Computed values

## AgCd2AlSe4 in I-42m
r²SCAN+rVV10 results
calculated band gap: 1.28 eV

## PrRu2Al10 in Cmcm, orthorhombic
r²SCAN, for the best-conducting or the mean polarisation results
remark: above a zero of ε1 at 0.32 eV that is too damped to count
lowest plasmon energy for the most conductive or the average polarisation: 16.80 eV

## Li2BaGeTe4 in I-42m, tetragonal
Boltzmann equation in the hybrid HSE06 results
fractional contribution of the wave-like channel to κph at room temperature (BTE, HSE06 force constants): 5.16 %
κL,max/κL,min at room temperature (HSE06, BTE): 1.37
lowest directional lattice thermal conductivity at room temperature from the Boltzmann transport equation with HSE06: 1.23 W/(m K)
mean relative phonon linewidth at room temperature (BTE, HSE06): 2.88 %
directionally averaged HSE06 κL at room temperature: 1.53 W/(m K)

## WGe2 in P6_222, hexagonal
DFT (r2SCAN) results
current spin polarization (I_maj − I_min)/(I_maj + I_min): 0.00 %
ωp,min over all directions: 1.31 eV
free-carrier plasma frequency along the direction where it is highest: 1.72 eV
product of bulk resistivity and electron mean free path: 55.9 10⁻¹⁶ Ω m²
resistivity times electron mean free path along the axis where the product is smallest: 49.0 10⁻¹⁶ Ω m²
resistivity scaling figure of merit ρ0 × λ (worst axis): 77.9 10⁻¹⁶ Ω m²

## Zr4GaC3 in P6_3/mmc, hexagonal
DFT (r2SCAN) results
shear modulus: 125 GPa
modulus of elasticity: 301 GPa

## Li4V7O12 in C2/m, monoclinic
r²SCAN+U results
cell volume per atom: 9.5 Å³ per atom

## Na2MgCrF7 in Imma, orthorhombic
DFT (r2SCAN) results
shear modulus: 40 GPa
modulus of elasticity: 101 GPa

## ZrNb4C4 in I4/m, tetragonal
phonons alone in r²SCAN, at 300 K results
electron MFP at room temperature (r²SCAN, incl. SOC correction if any): 3.8 nm
r2SCAN electron-phonon resistivity at room temperature, SOC-corrected where applicable: 38.82 micro-ohm cm

## Pd8In2Sb in P4/mmm
the Boltzmann equation for a metal (on r²SCAN's electron-phonon coupling, with PBEsol's spin-orbit correction) results
electron MFP at room temperature (r²SCAN, incl. SOC correction if any): 21.3 nm
phonon-limited electrical resistivity at room temperature: 10.52 micro-ohm cm
ρ(300 K) for 8 nm × 8 nm wire (r2SCAN, SOC-corrected where applicable): 36.6 micro-ohm cm
Drude relaxation time at room temperature (r2SCAN, with any spin-orbit correction): 27.3 fs
resistivity anisotropy ρ_max/ρ_min (r2SCAN, with any spin-orbit correction): 1.04
ρph(300 K) along the best-conducting direction (r2SCAN, SOC-corrected where applicable): 10.41 micro-ohm cm

## AgAlSnSe4 in I-4
Boltzmann equation in r²SCAN results
Wigner coherence term as a fraction of the total lattice thermal conductivity at room temperature (r2SCAN, Boltzmann transport): 3.25 %
anisotropy factor κ_lat(max)/κ_lat(min) at room temperature from the BTE with the r2SCAN meta-GGA: 1.09
lattice contribution to the thermal conductivity along the least conducting axis at room temperature, calculated by solving the BTE with the r²SCAN functional: 1.96 W/(m K)
mean relative phonon linewidth at room temperature (BTE, r2SCAN): 2.32 %
average κL at room temperature (BTE, r2SCAN): 2.01 W/(m K)

## La3Au3Bi4 in I-43d, cubic
hybrid DFT (HSE06) results
calculated band gap: 0.75 eV

## In3AlO6 in R3, rhombohedral
DFT (r2SCAN) results
compression modulus: 189 GPa

## Tc3Co in P6_3/mmc, hexagonal
r²SCAN+DMFT at 600 K with a fixed double counting, paramagnetic, with an assumed rate for phonons results
remark: with mostly assumed scattering
DMFT resistivity at 600 K: 18 micro-ohm cm
Seebeck coefficient S at T = 600 K from dynamical mean-field theory: -22.3 μV K⁻¹

## Ti6ON2 in P4_2/mnm, tetragonal
DFT (r2SCAN) results
cell volume per atom: 12.2 Å³ per atom

## ZnIn2Te4 in I-4, tetragonal
DFT (r2SCAN) results
κL along a at room temperature (BTE, r2SCAN): 3.60 W/(m K)
r2SCAN lattice thermal conductivity κL in the b direction at room temperature from the phonon Boltzmann equation: 3.60 W/(m K)
κL along c at room temperature (r2SCAN-BTE): 3.66 W/(m K)
Λ at κ_cum/κL = 0.5 (r2SCAN phonon BTE, 300 K): 79.3 nm
direction-averaged phonon thermal conductivity of the isotopically pure crystal at room temperature from the Boltzmann transport equation with r2SCAN: 3.66 W/(m K)
four-phonon contribution to the total scattering rate of heat-carrying phonons at room temperature (BTE, r2SCAN): 10.0 %
lab value: thermal conductivity = 2.1 W/(m K) (300 K)

## AgRhS2 in R3m, rhombohedral
r²SCAN+rVV10 results
heat of formation: -0.42 eV/atom

## Th3N4 in R-3m, rhombohedral
r²SCAN+rVV10 results
shear modulus: 55 GPa
modulus of elasticity: 147 GPa

## ScZrN in P-6m2, hexagonal
DFT (r2SCAN) results
ρ(300 K) for 8 nm × 8 nm wire (r2SCAN, SOC-corrected where applicable): 64.1 micro-ohm cm
Drude relaxation time at room temperature (r2SCAN, with any spin-orbit correction): 21.7 fs
phonon-limited resistivity at 77 K from the Ziman formula (r2SCAN, including any spin-orbit correction): 7.91 micro-ohm cm
r²SCAN intraband plasma frequency with spin-orbit coupling correction, if any: 2.16 eV
relative increase in electron-phonon resistivity with temperature at room temperature in r²SCAN (spin-orbit correction included, if any): 0.378 % per K
resistivity anisotropy ρ_max/ρ_min (r2SCAN, with any spin-orbit correction): 3.79

## BaSnSb2 in Pnma
r²SCAN+rVV10 results
heat of formation: -0.58 eV/atom

## D03-ordered Fe3Al, (210) face
DFT (r2SCAN) results
work function: 4.31 eV

## Co2CuGe2 in Pmma, orthorhombic
DFT (r2SCAN) results
net magnetization: 0.18 μB/atom

## YSn2 in Cmcm, orthorhombic
DFT (r2SCAN) results
width of the energy window where the principal components of Re ε differ in sign: 0.00 eV
chroma C*: 3
CIE L*: 79
red–green coordinate a*: 1
b* value: 3
smallest principal value of ħω_p: 4.23 eV

## Ni2SiO4 in Fd-3m, temperature: 300, mass of: Si, mass: 72.6
Boltzmann equation in the hybrid HSE06, with Si's mass set to 72.6 results
HSE06-BTE average phonon linewidth normalized by frequency at room temperature with mass substitution on one element: 1.06 %
coherence fraction κC/κL at room temperature (HSE06 phonon BTE, one element's mass changed): 2.28 %
relative contribution of four-phonon processes to the scattering of heat-carrying modes at room temperature, from the HSE06 Boltzmann transport equation with the atomic mass of one element modified: 3.3 %
50% heat accumulation mean free path Λ50 at room temperature from the Boltzmann transport equation (HSE06, mass substitution on one element): 92.1 nm

## Cu2SiO3 in Cmc2_1, orthorhombic
Boltzmann equation in r²SCAN results
Wigner coherence term as a fraction of the total lattice thermal conductivity at room temperature (r2SCAN, Boltzmann transport): 9.52 %
anisotropy factor κ_lat(max)/κ_lat(min) at room temperature from the BTE with the r2SCAN meta-GGA: 1.67
lattice contribution to the thermal conductivity along the least conducting axis at room temperature, calculated by solving the BTE with the r²SCAN functional: 2.83 W/(m K)
average frequency-normalised phonon broadening at room temperature at the r2SCAN level: 2.8 %
avg. lattice thermal conductivity (LTC) at room temperature with the r2SCAN meta-GGA: 3.72 W/(m K)

## double perovskite Sr2YIrO6 in P2_1/c, monoclinic
DFT (r2SCAN) results
cell volume per atom: 13.7 Å³ per atom

## Ba3MgSb2O9 in P63/mmc
DFT (r2SCAN) results
net magnetization: 0.00 μB/atom

## zircon-type GdVO4, temperature: 300
Boltzmann equation in PET-OMat, on a structure that the potential relaxed and DFT didn't results
average fractional linewidth Γ/ω at room temperature from the phonon BTE with an ML potential: 2.20 %
coherence (tunnelling) conductivity normalised to total κL at room temperature (BTE, MLIP force constants): 4.85 %
four-phonon scattering rate normalized to the total rate for heat-carrying phonons at room temperature (BTE with MLP force constants): 6.6 %
Λ50 at room temperature (phonon BTE, MLIP): 31.5 nm

## TaRhGa in P-62m, hexagonal
r²SCAN+rVV10 results
cell volume per atom: 15.1 Å³ per atom

## KZrF5 in P21/c
PBE0 results
cell volume per atom: 16.9 Å³ per atom
lab value: KZrF5 (P-1): volume = 13.64 Å³/atom (293 K, diffraction)

## Ba2UO5 in C2/c, monoclinic, temperature: 300, mass of: O, mass: 64.0
Boltzmann equation in r²SCAN, with O's mass set to 64 results
share of κ_lat due to interband phonon tunnelling at room temperature (r2SCAN, Boltzmann equation, mass substitution on one element): 12.18 %
relative weight of four-phonon processes in the scattering of heat-conducting phonons at room temperature after changing the mass of one atomic species (r2SCAN Boltzmann transport): 6.9 %
mean free path above which phonons carry half of the heat at room temperature (Boltzmann transport equation, r²SCAN, altered mass for one element): 15.1 nm
r2SCAN phonon thermal conductivity in the a direction at room temperature from Boltzmann transport theory with one element's mass artificially altered: 2.08 W/(m K)
b-axis lattice thermal conductivity at room temperature (BTE, r2SCAN) with the atomic mass of one element changed: 2.22 W/(m K)
κL along c at room temperature (r2SCAN BTE, mass of one atomic species changed): 2.61 W/(m K)

## Hf3O in R-3c, rhombohedral
Ziman's formula (on r²SCAN's electron-phonon coupling, with PBEsol's spin-orbit correction) results
temperature coefficient of resistivity (TCR) due to electron-phonon scattering at room temperature: 0.365 % per K

## Heusler Ni2HfAl
DFT (r2SCAN) results
Allen-Dynes logarithmic average frequency ωln calculated with the r2SCAN functional: 10.9 meV
clean-limit London penetration depth (r2SCAN): 54 nm
intrinsic coherence length ξ0 from r²SCAN: 127 nm
relative width of the superconducting gap distribution on the Fermi surface (r2SCAN functional): 51 %
λ⟨ω²⟩ (r2SCAN): 142 meV²